Computed values

K4FeTe3 (C2/m)
functional: r2SCAN meta-GGA
calculated band gap: 0.72 eV

CrRu4Ga2Al (I4mm)
functional: r2SCAN meta-GGA
largest atomic moment: 2.41 μB
magnetisation: 0.13 T
size of the spin polarisation at Fermi level: 55 %
lead of parallel spins over the best other order: 7 meV per magnetic atom

TeO3 (Fd-3m)
functional: r2SCAN meta-GGA
electronic permittivity by r2SCAN: 3.35

L21 Co2FeAl
functional: r2SCAN meta-GGA
largest atomic moment: 2.93 μB
magnetisation: 1.29 T
size of the spin polarisation at Fermi level: 64 %
lab value: saturation magnetisation 1.23 T (bulk); CoFe0.5Al0.5 (Pm-3m): ordered moment 2.68 μB (film, 10 nm, for Fe, 300 K, XMCD sum rules)

Co2NbTe6 (C2/m)
functional: r2SCAN+rVV10
volume: 25.0 Å³/atom

In2GeS5 (P-1)
functional: r2SCAN+rVV10
volume: 22.2 Å³/atom

RuP (Pnma)
functional: r2SCAN+rVV10
volume: 13.4 Å³/atom

FeNi2Ge3 (Pnma)
functional: r2SCAN meta-GGA
density: 8.04 g/cm³
cohesive energy: 4.41 eV/atom
states at Fermi level: 0.37 per eV per atom

Au2TiSi (Cmcm)
functional: r2SCAN meta-GGA
volume: 16.3 Å³/atom

TiTaF7 (I4/mmm)
functional: r2SCAN+U+rVV10
density: 5.40 g/cm³

KNa2Sb (Pmmn)
functional: HSEsol
net magnetic moment: 0.00 μB/atom

La8CoFe3Ti4Si4N12 (P-42m)
functional: r2SCAN meta-GGA
density: 6.00 g/cm³
cohesive energy: 5.88 eV/atom
states at Fermi level: 0.135 per eV per atom